Computed values

CsCl-type CuSc / optB88-vdW / heat of formation: -0.33 eV per atom
Mo (Im-3m) / rVV10 / bulk modulus: 253 GPa; vs experiment: bulk modulus = 272.5 GPa (298 K, isothermal)
1T-CrTe2 (P-3m1) / PBE+U (remark: in its own antiferromagnetic order) / magnetization M: 0.00 μB per atom; vs experiment: saturation moment per atom = 0.5667 μB
neodymium orthoferrite (FeNdO3) / r2SCAN0 / mean atomic volume: 11.7 A^3/atom; vs experiment: volume = 11.82 Å³/atom (293 K, diffraction)
marcasite-type RuAs2 (Pnnm), on the r2SCAN structure / G0W0 from HSE06 / calculated Eg: 1.04 eV; vs experiment: optical gap = 0.8 eV (300 K, direct, approximate)
tetragonal C2Ce (I4/mmm) / DFT-r2SCAN (remark: in its own antiferromagnetic order) / magnetization M: 0.00 μB per atom
anti-NiAs-type CrH / vdW-DF3-opt2 / magnetization M: 0.00 μB per atom
cubic Br4Ti / SCAN / lattice constant a: 11.344 Å; vs experiment: a = 11.272 Å (cubic)
Cl3Ta (C2/m) / DFT-r2SCAN / lattice constant a: 6.202 Å / cell length b: 9.874 Å / unit-cell parameter c: 6.625 Å / lattice parameter β: 105.71 degrees
BaNiF4 (Cmc21) / PBE0 / local spin moment on Ni: 1.74 μB; vs experiment: ordered moment = 1.96 μB (for Ni, 4.2 K, powder neutron diffraction)
spinel Cr2MnS4 (Fd-3m) / DFT-PBEsol / local spin moment on Mn: 3.67 μB / local spin moment on Cr: 2.42 μB; vs experiment: ordered moment = 4.7 μB (for Mn, at 4.2 K, by neutron diffraction), ordered moment = 3 μB (powder, for Cr, 4.2 K, neutron diffraction)
Fe5O12Y3 (Ia-3d) / r2SCAN+D3 / local spin moment on Fe: 3.83 μB; vs experiment: ordered moment = 3.75 μB (garnet, for Fe, octahedral (a) site, polarized neutron diffraction)
InKSe2 (C2/c) / MS2 / lattice constant a: 11.526 Å / cell length b: 11.536 Å / unit-cell parameter c: 15.709 Å / lattice parameter β: 100.48 degrees
FeAl2O4 (Fd-3m) / vdW-DF2 / mean atomic volume: 10.3 A^3/atom; vs experiment: volume = 9.69 Å³/atom (diffraction)
Eu3In2P4 (Pnnm) / PBE0 / calculated smallest direct band-gap energy Eg,dir: 1.13 eV; vs experiment: band gap = 0.45 eV (orthorhombic, 298 K)
LiBH4 (Pnma), on the r2SCAN structure / RPA / heat of formation: -0.36 eV per atom; vs experiment: formation enthalpy = -190.8 kJ/mol (298 K)
Eu3Fe5O12 garnet / HSE06+D3 / shear modulus (isotropic average): 79.0 GPa / E (polycrystalline average): 205 GPa / ν (polycrystalline): 0.296 / elastic tensor component C11: 279 GPa / elastic tensor component C12: 112 GPa / elastic tensor component C13: 112 GPa; vs experiment: shear modulus = 74.5 GPa (garnet, 298 K, Hill average of single-crystal stiffnesses), Young's modulus = 192.6 GPa (garnet, 298 K, Hill average of single-crystal stiffnesses), Poisson's ratio = 0.293 (garnet, 298 K, Hill average of single-crystal stiffnesses), C11 = 251 GPa (garnet, single crystal, 300 K), C12 = 107 GPa (garnet)
PbF2 (Fm-3m) / revPBE+D3 / ω_max(Γ) with LO-TO splitting: 312 cm^-1 / ωLO(q → 0): 312 cm^-1; vs experiment: zone-centre LO phonon = 337 cm⁻¹ (β)
Cs2HgSe8Sn3 (P212121) / DFT (LDA) / lattice constant a: 7.795 Å / cell length b: 12.151 Å / unit-cell parameter c: 18.151 Å; vs experiment: a = 7.92, b = 12.666, c = 18.538 Å (293 K, diffraction, on the paper's own axes)
LaPdBi (F-43m) / r2SCAN+D4 / heat of formation: -1.10 eV per atom
D024 Pd3Ti / LAK / heat of formation: -0.51 eV per atom; vs experiment: formation enthalpy = -260 kJ/mol, or -0.674 eV per atom
defect chalcopyrite CdGa2S4 / HSE06+D3 / heat of formation: -0.83 eV per atom
calcite-type VBO3 (R-3c) / vdW-DF3-opt2 / heat of formation: -2.49 eV per atom
D023 Al3Hf, using the r²SCAN-relaxed structure / RPA / binding energy per atom relative to free atoms: 4.41 eV per atom
marcasite-type P2Ru / OFR2 / calculated smallest direct band-gap energy Eg,dir: 1.01 eV
B3 BeS / PBE+D3 / mean atomic volume: 14.0 A^3/atom
Bi2I4O13 (P212121) / r2SCAN+D4 / lattice constant a: 5.692 Å / cell length b: 12.337 Å / unit-cell parameter c: 16.850 Å; vs experiment: a = 5.683, b = 12.394, c = 16.849 Å (163 K, diffraction, on the paper's own axes)
CaO3Sn (Pnma) / vdW-DF-cx / mean atomic volume: 12.4 A^3/atom; vs experiment: volume = 12.42 Å³/atom (diffraction)
Cr2FeO4 (Fd-3m) / DFT (LDA) / magnetization M: 0.14 μB per atom; vs experiment: saturation moment per atom = 0.12 μB (spinel, 4.2 K, at 10 kOe)
CrSi (P213) / DFT-PBEsol / mean atomic volume: 11.8 A^3/atom; vs experiment: volume = 12.33 Å³/atom (diffraction)
AsIn / vdW-DF-cx / elastic tensor component C33: 76.1 GPa / elastic tensor component C44: 34.2 GPa / elastic tensor component C66: 34.2 GPa; vs experiment: C44 = 39.6 GPa (single crystal, 298 K, adiabatic)
orthorhombic SbZn (Pbca) / DFT-PBEsol / longitudinal sound velocity: 3.89 km s⁻¹ / transverse sound velocity: 2.20 km s⁻¹ / characteristic Debye temperature Θ: 253 K; vs experiment: longitudinal speed of sound = 4.088 km/s (polycrystal, 295 K, ultrasonic pulse-echo), transverse speed of sound = 2.25 km/s (at room temperature, from ultrasonic elastic constants), Debye temperature = 225 K (orthorhombic, 80 K)